Calculated properties

According to GGA-PBE, VTa in P-3m1 has a DOS within ~0.2 eV of EF of 1.735 states/eV per atom and a mean magnitude of the group velocity on the Fermi surface of 2.192 10⁵ m/s. According to r²SCAN, WZrSi2 in Pmmm (pressure: 3 GPa) has a lattice parameter a of 3.515 Å, a unit-cell edge length b of 3.885 Å, a lattice parameter c of 4.608 Å, a calculated density of 8.740 g cm⁻³ and an avg. NN distance rNN of 2.620 Å. According to PW91, a nanosheet of SnGeRhVTe6 (in-plane εxx = εyy = +4.8%) has a maximum atom-resolved spin moment of 1.983 μB. At the HSE06@PBE level, GaInY2O6 in P-6m2 (-2% strain applied along the [1-100] axis) shows a calculated VBM–CBM gap of 3.81 eV. According to MACE-MPA-0+D3(BJ) (machine-learned potential), β-InSe (biaxial ε∥ = -0.8%, (0001) plane) has a lowest zone-center optical phonon frequency (negative if imaginary) of 15.97 1/cm. At the DFT-LDA level, Co6MoAl in P-6m2 (biaxial ε∥ = +1.6%, (11-20) plane) shows a DOS within ~0.2 eV of EF of 1.359 states/eV per atom, a spin polarization near EF of -44.76 % and a maximum atom-resolved spin moment of 0.946 μB. At the AM05 level, CoMgO2 in Pmn2_1 (biaxial ε∥ = +1%, (010) plane) shows a maximum atom-resolved spin moment of 2.492 μB. According to MACE-MPA-0 (machine-learned potential), CoPdLa2Si4 in Amm2 (pressure: 4 GPa) has a volume per atom of 18.1 Å³ per atom. In experiments on BN (P63/mmc), the volume is 9.04 Å³/atom (diffraction). At the DFT-LDA level, h-BN in P63/mmc shows a volume per atom of 8.8 Å³ per atom. According to PBE+D3(BJ), W3MoSe4Te4 in Cm (+0.8% biaxial strain in the (100) plane) has a volume per atom of 22.2 Å³ per atom. According to GGA-PBE, RuSi2 in Fm-3m has a volume per atom of 15.3 Å³ per atom. At the DFT-LDA level, Ta2NbCN2 in Pm (+3% biaxial strain in the (100) plane, other dimensions held) shows a calculated VBM–CBM gap of 0.00 eV. According to GGA-PBE, AlGa4In3As8 in Pm (biaxial ε∥ = -2%, (001) plane) has a lattice parameter a of 5.775 Å, a unit-cell edge length b of 4.093 Å, a lattice parameter c of 17.02 Å, a calculated density of 5.159 g cm⁻³, an avg. NN distance rNN of 2.513 Å and a shortest In–neighbor distance in the first coordination shell of 2.601 Å. According to CHGNet 0.3.0 (machine-learned potential), NiCo2Si6 in Immm (pressure: 8 GPa) has a volume per atom of 12.4 Å³ per atom. In experiments on AlSb (zincblende, F-43m), the shear modulus is 31.1 GPa (isotropic polycrystal average) and the Young's modulus is 79.4 GPa (isotropic polycrystal average). At the PET-OMAD-S (machine-learned potential) level, rock-salt AlSb shows a Hill shear modulus of 19.33 GPa, a VRH-averaged elastic modulus E of 52.25 GPa and an E − E(I-4m2) of -16.97 meV atom⁻¹. According to GGA-PBEsol, In2Te5 in I4/m has a θD^el of 161.3 K.